Calculated properties

tetragonal Y2TaNbPb2 in No. 115; MS1; atomic volume: 24.3 Å^3/atom
monoclinic Ag2HfSe3 in No. 12; PBEsol; atomic volume: 22.7 Å^3/atom
orthorhombic K2TlBr3 in No. 71; PET-OMat-S (machine-learned potential); atomic volume: 38.1 Å^3/atom
AgCu7 in P-6m2, at 9 GPa; PBEsol; atomic volume: 12.5 Å^3/atom
monoclinic WCr10 in No. 12; HSE06; atomic volume: 11.6 Å^3/atom
orthorhombic Hg2Cd3Se4Te in No. 44, -2% equibiaxial strain in (100); MACE-MPA-0 (machine-learned potential); atomic volume: 31.1 Å^3/atom
Gd2S3-type yttrium sesquioxide, under 2.5 GPa pressure; CHGNet 0.3.0 (machine-learned potential); atomic volume: 12.9 Å^3/atom [measured: Y2O3 (Ia-3) at ambient pressure: volume = 14.90 Å³/atom (295 K, diffraction)]
tetragonal SrRhAg2F8 in No. 119, under 2 GPa pressure; PBEsol; atomic volume: 13.2 Å^3/atom
monoclinic Mg2CrN3 in No. 15; r2SCAN; atomic volume: 11.0 Å^3/atom
triclinic CaZrSiGeO7 in No. 1; PBEsol; atomic volume: 12.9 Å^3/atom
wurtzite HgS in P63mc; r2SCAN+D3(BJ); atomic volume: 25.8 Å^3/atom [measured: HgS (F-43m): volume = 25.05 Å³/atom (diffraction)]
tetragonal ZrTaRu2 in No. 123, +2.4% [100] uniaxial strain; r2SCAN; atomic volume: 16.5 Å^3/atom
tetragonal Ba2Cu2AsSbF2 in No. 99, -1.2% equibiaxial strain in (001); r2SCAN; atomic volume: 21.5 Å^3/atom
orthorhombic SrInSn4 in No. 71; SCAN+rVV10; atomic volume: 28.5 Å^3/atom
SrHfO3 in P63mc, at 15 GPa; vdW-DF2; atomic volume: 14.3 Å^3/atom
tetragonal CaTiO3 in I4/mcm; rigid-ion Morse (force field); atomic volume: 11.3 Å^3/atom [measured: volume = 11.76 Å³/atom (298 K, diffraction)]
cubic silicon(IV) fluoride in No. 217, under 2 GPa pressure; rev-vdW-DF2; atomic volume: 13.7 Å^3/atom
D019 Fe3Ga in No. 194; LDA; atomic volume: 11.1 Å^3/atom [measured: Fe3Ga (Pm-3m): volume = 12.67 Å³/atom (diffraction)]
rhombohedral Sr8SnPbO12 in No. 148, +2% [11-20] uniaxial strain; PBEsol; atomic volume: 15.7 Å^3/atom
rhombohedral Mg2AlBiO6 in No. 146, +1.6% equibiaxial strain in (0001); PBEsol; atomic volume: 10.9 Å^3/atom
tetragonal Hf2Pt2GaBi in No. 115; vdW-DF3-opt1; atomic volume: 20.8 Å^3/atom
rhombohedral ordered In0.4Al0.6P in No. 160, +0.75% equibiaxial strain in (10-10); SevenNet-l3i5+D3(BJ) (machine-learned potential); atomic volume: 22.3 Å^3/atom
cubic Cu3CaTe4 in No. 215; HSE06; atomic volume: 26.0 Å^3/atom
rhombohedral Mo15Sn2Se19 in No. 167, -2% equibiaxial strain in (0001); PBEsol; atomic volume: 20.9 Å^3/atom